Computed values

When δ-TiN (at 3 GPa) is calculated with GGA-PBEsol, the computed band gap is 0.00 eV. As measured, TiN (rock-salt (B1), Fm-3m) at ambient pressure has a band gap of 0 eV (a metal, no gap).
We ran TPSS on ZnBa2N2 (#139) and found that its computed band gap is 0.52 eV.
We ran GGA-PBEsol on body-centered cubic Ba (uniaxial strain ∥ [111]: -2.4%) and found that its computed band gap is 0.00 eV. Experiment gives unstrained Ba (Im-3m) a band gap of 0 eV (a metal, no gap).
We ran GGA-PBE on rock-salt ZrC (#225) (+1.12% shear deformation between [110] and [001]) and found that its computed band gap is 0.00 eV.
We ran optB88-vdW on AlSc3N4 (#139) ((001) biaxial strain, ε_∥ = +1%, ε_⊥ = 0) and found that its computed band gap is 0.41 eV.
We ran PBE0@PBE on cubic BAs (F-43m) and found that its computed band gap is 2.45 eV. Measurements on BAs (F-43m) find a band gap of 1.82 eV (cubic (zinc blende), single crystal, 300 K, UV-visible absorption).
When Al3GaN4 (#115) is calculated with HSE06@PBE, the computed band gap is 4.55 eV. In the lab, Al3GaN4 (alloy, P63mc) shows a band gap of 5.2 eV (film, doped, 295 K, photoluminescence).
When Mo3Nb (#123) is calculated with WC, the computed band gap is 0.00 eV.
We ran DFT-LDA on Al3Ag (#65) (lattice fixed to that of CuAl3) and found that its computed band gap is 0.00 eV.
When half-Heusler NiScSb (biaxial ε_∥ = +0.75%, (001) plane) is calculated with HSE, the computed band gap is 0.36 eV. In the lab, unstrained NiScSb (F-43m) shows a band gap of 0.38 eV (Arrhenius fit of resistivity).
We ran GLLB-SC on LiNO3 (#167) and found that its computed band gap is 5.55 eV.
When PbZnS2 (P-4m2) (on the lattice of CdZnS2) is calculated with GLLB-SC, the computed band gap is 0.80 eV.
When AlBP2 (P-4m2) (-0.75% biaxial strain in the (110) plane) is calculated with PBE0@PBE, the computed band gap is 1.88 eV.
When CaGaSiH (P3m1) is calculated with GGA-PBE, the computed band gap is 0.30 eV.
When sphalerite ZnTe (at 2 GPa) is calculated with HSE06@PBE, the computed band gap is 2.41 eV. When ZnTe (cubic, F-43m) at ambient pressure is measured, the band gap is 2.2 eV (298 K).
When NaCl-type SrS is calculated with HSE06@PBE, the computed band gap is 3.47 eV. As measured, SrS (Fm-3m) has a band gap of 4.1 eV.
We ran GGA-PBEsol on La2O2Te (I4/mmm) (+4.5% biaxial strain in the (001) plane) and found that its computed band gap is 1.90 eV.
When LiKTe (#129) is calculated with HSE06@PBE, the computed band gap is 3.33 eV.
We ran DFT-LDA on AlIn2P2As (#119) and found that its computed band gap is 0.71 eV.
We ran GW (G0W0 from LDA) on 1T-SnS2 ((0001) biaxial strain, ε_∥ = -1.5%, ε_⊥ = 0) and found that its computed band gap is 2.08 eV. Experimentally, unstrained SnS2 (P-3m1) has a band gap of 2.34 eV (indirect absorption edge at 5-300 K).
We ran r2SCAN+D3(BJ) on ZnMgO2 (#187) (biaxial ε_∥ = -3%, (0001) plane) and found that its computed band gap is 2.12 eV. In experiments on Mg0.5Zn0.5O (alloy), the band gap is 4.5 eV (film, metastable solid solution).
We ran HSE on GeSi3 (P3m1) (+1.6% biaxial strain in the (0001) plane, other dimensions held) and found that its computed band gap is 1.17 eV.
We ran DFT-LDA on alpha-MgLiP and found that its computed band gap is 1.42 eV. As measured, MgLiP (F-43m) has an optical gap of 2.43 eV (taken as a direct gap, at an unstated temperature).
When TiTaCN (P3m1) (on the lattice of ZrTaCN) is calculated with GGA-PBEsol, the computed band gap is 0.00 eV.